Computed values

compound & space group & case & method & remark & result & measured \\
\hline
Sr7Al12ZrO24Se2 & Cm & - & r²SCAN & - & heat of formation -3.15 eV per atom & - \\
gamma-brass Au5Zn8(411) surface & - & - & r²SCAN & - & surface energy γ 0.96 J m⁻² & - \\
GeSi2O6 & C2 & - & r²SCAN & - & heat of formation -2.58 eV per atom & - \\
BeAlH5 & P21 & - & r²SCAN & - & calculated bandgap 4.25 eV & - \\
NaBa4Al2B8O18Br3 & P42nm & - & r²SCAN & - & volume 14.3 Å³/atom & volume 13.98 Å³/atom (296 K, diffraction) \\
Hg3ZnS4(110) surface & P-43m & - & r2SCAN+rVV10 & - & semi-local DFT ionization potential (IP) 5.95 eV; electron affinity E_ea calculated with a semilocal XC functional 5.55 eV & - \\
AgCd2AlS4 & Pmn21 & - & r2SCAN+rVV10 & - & calculated bandgap 1.97 eV & - \\
NaGeN & P63mc & - & r²SCAN & - & heat of formation -0.24 eV per atom & - \\
Sr4MnTi3O12 & Im-3m & - & r2SCAN+U & - & modulus of rigidity (G) 124 GPa; E 306 GPa & - \\
ZrAuAl & P63mc & - & r²SCAN & - & crystal elongation from the Wulff construction 1; flatness of the minimum-surface-energy crystal shape 1.204; Wulff-averaged surface energy 1.82 J m⁻²; formation energy of a 5 nm nanoparticle -0.434 eV per atom; sphericity (Wulff construction) 0.96 & - \\
KLiSe2O7 & P-1 & - & r²SCAN & - & volume 14.3 Å³/atom & - \\
Sc4N3 & R-3m & (0001) surface & the study of adsorption in HSE06+D4 (starting from r2SCAN's structures) & - & O adsorption energy (HSE06+D4) -3.93 eV & - \\
LaRh5Si2 & Immm & (103) surface & r²SCAN & - & surface energy γ 1.66 J m⁻² & - \\
BaInSb & P3m1 & - & r2SCAN+rVV10 & - & calculated bandgap 0.56 eV & - \\
Ag3Sc(PO4)2 & C2/m & - & r²SCAN & - & optical dielectric constant calculated with r2SCAN 3.75 & - \\
Tl5Nb2S4Br9 & Immm & - & r2SCAN+rVV10 & - & heat of formation -0.98 eV per atom & - \\
CaIrO3(010) surface & Pnma & - & PET-MAD, on structures that it relaxed and DFT didn't & on the O side of (010), O next to Ir, H to Ir and O & dissociation barrier of adsorbed H2O (MLIP, on MLIP-relaxed structures) 0.29 eV; E_TS for H2O dissociation (relaxed and evaluated with an ML potential) -1.03 eV & - \\
MgZnSe2 & Pmn21 & shells: Se 4p & PBEsol-1/2 on Se 4p & - & PBEsol-1/2 lowest direct bandgap relative to the fundamental bandgap (Se 4p corrected) 0.00 eV & - \\
Sc2N & Fd-3m & - & r²SCAN & - & volume 15.9 Å³/atom & - \\
Y2MnIr3 & P63/mmc & - & r²SCAN & - & modulus of rigidity (G) 62 GPa; E 167 GPa & - \\
tetragonal YC2(110) surface & - & - & PBEsol & - & E_vac − E_F 2.67 eV & - \\
Gd2VO4(AsO4) & I-4m2 & - & r2SCAN (on a learned potential's structures, which DFT didn't relax again where its forces were small, with any size correction from that potential's own relaxations) & - & lowest energy barrier for long-range migration of interstitial H 0.385 eV & - \\
zinc-blende BeO & - & - & HSE06 & - & calculated min. direct gap 9.47 eV & BeO (P63mc): band gap 10.6 eV \\
Co4MnS8 & C2/m & - & r²SCAN & - & compression modulus 71 GPa & - \\
rock-salt RbCl & - & - & HSE06 & - & calculated min. direct gap 6.35 eV & band gap 8.2 eV (rocksalt, 80 K, direct, Γ15(3/2)-Γ1 interband threshold, optical absorption) \\
GaV3O9 & P21/m & - & HSE06 with spin-orbit coupling where it matters, at 300 K & - & conduction-band DOS effective mass from HSE06 2.02 m₀ & - \\
MgNi3O4(100) surface & Pm-3m & against: GaAs & HSE06, as a correction to r2SCAN+U & from the mean of two faces 0.4 eV apart & ionisation potential at the HSE06 level 5.76 eV; electron affinity (EA) from the HSE06 hybrid functional 1.09 eV & - \\
Hf6Zn6N & Fd-3m & - & r²SCAN & - & modulus of rigidity (G) 69 GPa; E 175 GPa & - \\
Ti2NbGa & Cmcm & (001) surface & the study of adsorption in HSE06 (starting from r2SCAN's structures) & - & DFT-HSE06 adsorption energy of atomic oxygen -3.201 eV & - \\
La3MgAlS7(11-20) surface & P63 & - & the study of adsorption in HSE06+D4 (starting from r2SCAN's structures) & - & CO adsorption energy (HSE06+D4) -0.51 eV & - \\
Ti2WB2(301) surface & P4/mbm & - & r²SCAN & - & E_vac − E_F 4.03 eV & - \\
scheelite-type HfSiO4 & I41/a & - & r²SCAN & - & volumetric mass density 7.74 g cm⁻³; signed distance to the hull of all other phases (positive above) 71 meV/atom; atomization energy per atom 7.12 eV per atom & density 7.76 g/cm³ (scheelite type) \\